At the DFT-HSE06 level, monoclinic HfCu2K2Se4 in C2/m, no. 12 shows a calculated minimum direct energy gap of 0.66 eV, a calculated Eg^SOC of 0.65 eV and a calculated direct gap Eg,dir with spin-orbit coupling included of 0.65 eV.
At the DFT-HSE06 level, PtVO4 in I41md shows a calculated minimum direct energy gap of 2.36 eV and a calculated Eg^SOC of 2.06 eV.
At the DFT-r2SCAN level, rhombohedral AgTaF6 (silver hexafluorotantalate) in R-3, no. 148 shows a calculated minimum direct energy gap of 4.00 eV and a calculated Eg^SOC of 3.70 eV.
According to DFT-HSE06, Sr6P2NCl3 in C2/m has a calculated minimum direct energy gap of 2.38 eV and a calculated Eg^SOC of 2.31 eV.
According to DFT-HSE06, WMoSe3S in P-6m2 has a calculated minimum direct energy gap of 1.10 eV, a calculated Eg^SOC of 0.80 eV and a calculated direct gap Eg,dir with spin-orbit coupling included of 0.80 eV.
At the DFT-HSE06 level, triclinic C26H28CoN2O10 in P-1, no. 2 shows a calculated minimum direct energy gap of 3.99 eV.
According to DFT-HSE06, Li4Cu3O6 in Cm has a calculated minimum direct energy gap of 0.46 eV.
At the DFT-HSE06 level, elpasolite GdKCs2Cl6 shows a calculated minimum direct energy gap of 6.47 eV.
At the DFT-HSE06 level, monoclinic C14H14N4S4 in C2/c, no. 15 shows a calculated minimum direct energy gap of 4.25 eV and a calculated Eg^SOC of 4.25 eV.
At the r2SCAN+rVV10 level, CsRb2Bi2Br9 in P-3m1 shows a calculated minimum direct energy gap of 2.75 eV and a calculated Eg^SOC of 1.87 eV.
At the DFT-HSE06 level, cubic Rb2SiF6 (rubidium hexafluorosilicate) in Fm-3m, no. 225 shows a calculated minimum direct energy gap of 9.58 eV and a calculated Eg^SOC of 9.57 eV.
According to DFT-HSE06, monoclinic ThPbLi2Te4 in P2/m, no. 10 has a calculated minimum direct energy gap of 1.57 eV, a calculated Eg^SOC of 1.18 eV and a calculated direct gap Eg,dir with spin-orbit coupling included of 1.46 eV.
According to DFT-HSE06, tetragonal TcRb2BrCl5 in I4mm, no. 107 has a calculated minimum direct energy gap of 3.15 eV.
According to DFT-HSE06, triclinic C18H15BrF3NO in P1, no. 1 has a calculated minimum direct energy gap of 4.53 eV and a calculated Eg^SOC of 4.53 eV.
According to DFT-HSE06, triclinic C16H22N4NiO10S2 in P-1, no. 2 has a calculated minimum direct energy gap of 3.71 eV.
According to DFT-HSE06, monoclinic Ag2SiF6 (silver hexafluorosilicate) in C2/m, no. 12 has a calculated minimum direct energy gap of 4.76 eV, a calculated Eg^SOC of 4.44 eV and a calculated direct gap Eg,dir with spin-orbit coupling included of 4.64 eV.
According to r2SCAN+U, monoclinic VBiO3 in P21/c, no. 14 has a calculated minimum direct energy gap of 1.30 eV and a calculated Eg^SOC of 0.98 eV.
At the DFT-HSE06 level, cubic RhCuK2Br6 in Fm-3m, no. 225 shows a calculated minimum direct energy gap of 1.46 eV and a calculated Eg^SOC of 0.96 eV.
According to DFT-HSE06, K4Tc2OCl10 in I4/mmm has a calculated minimum direct energy gap of 3.00 eV.
At the DFT-HSE06 level, half-Heusler IrTiSb shows a calculated minimum direct energy gap of 2.54 eV, a calculated Eg^SOC of 1.59 eV and a calculated direct gap Eg,dir with spin-orbit coupling included of 2.44 eV. When it is measured, the smallest direct gap is 2.4 eV (powder, diffuse reflectance) and the optical gap is 2.4 eV (diffuse reflectance).
At the r2SCAN+rVV10 level, cubic Sr4GeP4 in P-43n, no. 218 shows a calculated minimum direct energy gap of 1.31 eV.
At the DFT-HSE06 level, triclinic C5H12CuN2O4 in P-1, no. 2 shows a calculated minimum direct energy gap of 3.97 eV.
At the DFT-HSE06 level, tetragonal In2Ra3O5Cl2 in I4/mmm, no. 139 shows a calculated minimum direct energy gap of 3.27 eV, a calculated Eg^SOC of 2.52 eV and a calculated direct gap Eg,dir with spin-orbit coupling included of 3.15 eV.
According to DFT-HSE06, C17H11IN6 in Cc has a calculated minimum direct energy gap of 2.13 eV, a calculated Eg^SOC of 1.89 eV and a calculated direct gap Eg,dir with spin-orbit coupling included of 1.91 eV.